Calculated properties

Calculations on aluminium nitride (space group No. 216) with GW (G₀W₀@PBE) yield a computed smallest direct gap of 5.568 eV. Measurements on AlN (F-43m) find a smallest direct gap of 5.93 eV (film, spectroscopic ellipsometry).
With r2SCAN+rVV10, we obtain for NbWS3Te (space group Pm) (+1% biaxial strain in the (001) plane) (remark: doubtful) a density of states within about 0.4 eV of the Fermi level of 0.444 states/eV per atom.
Calculations on sodium copper palladium fluoride (Na4CuPdF8) (space group No. 2) with DFT-r2SCAN yield a longest distance from Na to its first shell of neighbours of 2.657 Å.
With DFT-PBEsol, we obtain for barium manganese cadmium oxide (Ba2MnCdO4) (space group No. 123) ((001) plane strained biaxially by -2.4%) a volume of 16.6 Å³/atom.
With DFT-r2SCAN, we obtain for AuPb2Sn2 intermetallic (space group No. 37) ((001) plane strained biaxially by +2%) a volume of 27.8 Å³/atom.
Calculations on Zr2Ag intermetallic (space group No. 139) (uniaxial strain ∥ [100]: +1%) with MEAM (force field) yield a volume of 21.3 Å³/atom. When unstrained Zr2Ag (I4/mmm) is measured, the volume is 21.08 Å³/atom (diffraction).
Calculations on manganese iron oxide (MnFeO2) (space group No. 141) with r2SCAN+rVV10 yield a net magnetic moment of 2.23 μB/atom.
With DFT (LDA), we obtain for CdGe2I6 (space group No. 164) ((0001) plane strained biaxially by +3%) (remark: doubtful) a hole mass (harmonic mean over directions) of 0.670 m_e.
Calculations on TaRu3 intermetallic (space group No. 221) with DFT (LDA) yield a volume of 14.0 Å³/atom.
With DFT-PBEsol, we obtain for ordered Hf0.2Zr0.8O2 (space group No. 139) ((001) plane strained biaxially by -1.5%) a hole mass (harmonic mean over directions) of 0.726 m_e, an energy relative to the unstrained cell of 10.19 meV/atom and a mean in-plane stress, positive in tension of -9.864 GPa.
With B3LYP, we obtain for titanium orthosilicate (space group No. 3) ((100) plane strained biaxially by -3%) a computed smallest direct gap of 6.049 eV.
With PBE0, we obtain for titanium palladium platinum germanide (Ti4PdPt3Ge4) (space group No. 215) a computed smallest direct gap of 2.087 eV.
Calculations on titanium niobium nitride (Ti5NbN6) (space group No. 164) with DFT-r2SCAN yield a density of states within about 0.4 eV of the Fermi level of 0.431 states/eV per atom.
Calculations on CsLiZnF4 (space group P4/mmm) with DFT-r2SCAN (remark: doubtful: it includes the strain energy of another functional's geometry) yield a formation energy of -2.72 eV/atom.
Calculations on sodium lanthanum manganese oxide (NaLaMn2O6) (space group No. 123) (NSP calculation) with DFT (LDA) yield a computed band gap of 0.00 eV.
Calculations on FeAl (space group Pm-3m) (+2.4% biaxial strain in the (001) plane) with DFT-r2SCAN (remark: doubtful) yield an energy relative to the unstrained cell of 13.61 meV/atom and a mean in-plane stress, positive in tension of -11.29 GPa.
Calculations on HfZr3O8 (space group Pmm2) (+2% biaxial strain in the (100) plane) with HSE06@PBE yield a computed smallest direct gap of 6.215 eV.
With r2SCAN+rVV10, we obtain for GeBiGa3Te7 (space group P3m1) (-0.75% biaxial strain in the (0001) plane) (remark: doubtful: the average over energy may be far from the value at the Fermi level itself, and can even change the other way) a density of states within about 0.4 eV of the Fermi level of 0.288 states/eV per atom.
With PET-OMAD-S (machine-learned potential), we obtain for TaSiC2 (space group P3m1) (+0.5% biaxial strain in the (0001) plane) an energy relative to the unstrained cell of 0.699 meV/atom and a mean in-plane stress, positive in tension of 1.832 GPa.
Calculations on MoVC2 (space group R-3m) with PET-OMat-S (machine-learned potential) yield a shear modulus (Hill average) of 183.6 GPa, a Young's modulus (Hill average) of 454.1 GPa, an elastic constant C11 of 521.2 GPa, an elastic constant C12 of 152.4 GPa, an elastic constant C13 of 185.0 GPa and an elastic constant C33 of 502.4 GPa.
With rev-vdW-DF2, we obtain for ordered SnS1.5Se0.5 (space group No. 156) (at 1 GPa) a computed band gap of 0.55 eV.
With HSEsol, we obtain for Cs2PtCl6 (space group Fm-3m) (-1.5% uniaxial strain along [001]) a computed smallest direct gap of 3.406 eV. As measured, unstrained Cs2PtCl6 (Fm-3m) has an optical gap of 2.16 eV (powder).
Calculations on fluorite cadmium(II) fluoride ((111) plane strained biaxially by +1%) with DFT (LDA) yield a computed smallest direct gap of 3.092 eV. Experiment gives unstrained CdF2 (Fm-3m) a smallest direct gap of 8.7 eV.
Calculations on magnesium cobalt oxide (MgCoO2) (space group No. 47) ((100) plane strained biaxially by +2%) with AM05 (remark: doubtful) yield a density of states within about 0.4 eV of the Fermi level of 0.701 states/eV per atom.